DFT results

| Compound | Symmetry | System | Functional | Remark | Result | observed |
|---|---|---|---|---|---|---|
| monoclinic AuAg$_{2}$In$_{4}$ | C2/m | - | HSE12s | - | electronic density of states near the Fermi level (within about 0.2 eV) 0.340 states/eV per atom | - |
| V6CrGe | Pm-3 | +2.4% uniaxial strain along [001] | PBEsol | - | electronic density of states near the Fermi level (within about 0.2 eV) 0.868 states/eV per atom; strain-induced change in total energy 6.216 meV/atom; uniaxial stress (+ tensile, − compressive) 6.442 GPa | - |
| Ta2W3C2N3 | Amm2 | -4.5% biaxial strain in the (010) plane | optB88-vdW | doubtful: the k-mesh, or the interpolation on it, may be too coarse | electronic density of states near the Fermi level (within about 0.2 eV) 0.191 states/eV per atom | - |
| monoclinic FePd$_{4}$Ni$_{4}$ | C2/m | -2% biaxial strain in the (100) plane | PBEsol | - | electronic density of states near the Fermi level (within about 0.2 eV) 1.124 states/eV per atom; degree of spin polarisation around E$_{F}$ -68.40 %; maximum site-projected spin moment 3.077 Bohr magnetons; strain-induced change in total energy 11.88 meV/atom; mean in-plane stress (negative in compression) -7.740 GPa | - |
| tetragonal NbMo$_{8}$ | I4/mmm | +1% biaxial strain in the (001) plane | vdW-DF2 | - | electronic density of states near the Fermi level (within about 0.2 eV) 0.590 states/eV per atom | - |
| Y4Pt3Ga | Pmm2 | +2% biaxial strain in the (001) plane | r2SCAN+SOC | - | electronic density of states near the Fermi level (within about 0.2 eV) 0.610 states/eV per atom | - |
| orthorhombic Li$_{3}$Ag$_{2}$Cu | Amm2 | -3% biaxial strain in the (001) plane | PBEsol | - | electronic density of states near the Fermi level (within about 0.2 eV) 0.328 states/eV per atom; mean in-plane stress (negative in compression) -2.934 GPa | - |
| tetragonal HfCo$_{4}$Zn$_{2}$Ge | P4/mmm | on the lattice of HfRu4Zn2Ge | LDA | - | electronic density of states near the Fermi level (within about 0.2 eV) 0.654 states/eV per atom; maximum site-projected spin moment 0.000 Bohr magnetons | - |
| tetragonal AgCu$_{3}$In$_{3}$ | I4mm | - | r²SCAN | - | electronic density of states near the Fermi level (within about 0.2 eV) 0.324 states/eV per atom | - |
| monoclinic Sc$_{2}$TaC$_{2}$ | C2/c | -3% biaxial strain in the (001) plane | AM05 | - | electronic density of states near the Fermi level (within about 0.2 eV) 0.400 states/eV per atom | - |
| gamma′-Co$_{4}$N | - | +2% uniaxial strain along [001] | SCAN | - | electronic density of states near the Fermi level (within about 0.2 eV) 0.966 states/eV per atom; degree of spin polarisation around E$_{F}$ -78.05 %; maximum site-projected spin moment 2.056 Bohr magnetons | Co4N (Pm-3m): ordered moment = 1.43 μB (film, for Co, 300 K, XMCD) |
| rhombohedral Hf$_{4}$Mo | R$\bar{3}$m | - | r2SCAN+SOC | - | electronic density of states near the Fermi level (within about 0.2 eV) 0.799 states/eV per atom | - |
| rhombohedral W$_{2}$GaC | R$\bar{3}$m | on the lattice of Nb2GaC | PBEsol | - | electronic density of states near the Fermi level (within about 0.2 eV) 0.912 states/eV per atom; mean Fermi velocity ⟨v$_{F}$⟩ 3.989 10⁵ m/s; elastic modulus C$_{11}$ 211.7 GPa; elastic modulus C$_{12}$ 107.0 GPa; elastic modulus C$_{13}$ 112.9 GPa; elastic modulus C$_{33}$ 221.8 GPa | - |
| orthorhombic Gd$_{3}$Pb$_{7}$ | Cmmm | on the lattice of Gd3Sn7 | HSEsol | - | electronic density of states near the Fermi level (within about 0.2 eV) 0.338 states/eV per atom; degree of spin polarisation around E$_{F}$ -3.28 %; maximum site-projected spin moment 7.140 Bohr magnetons | - |
| tetragonal ZrScCu | P4/nmm | on the lattice of ZrTiCu | r²SCAN | - | electronic density of states near the Fermi level (within about 0.2 eV) 1.096 states/eV per atom | - |
| cubic Nb$_{6}$GaCo | Pm$\bar{3}$ | - | PBEsol | - | electronic density of states near the Fermi level (within about 0.2 eV) 1.226 states/eV per atom; degree of spin polarisation around E$_{F}$ 10.64 %; maximum site-projected spin moment 0.305 Bohr magnetons | - |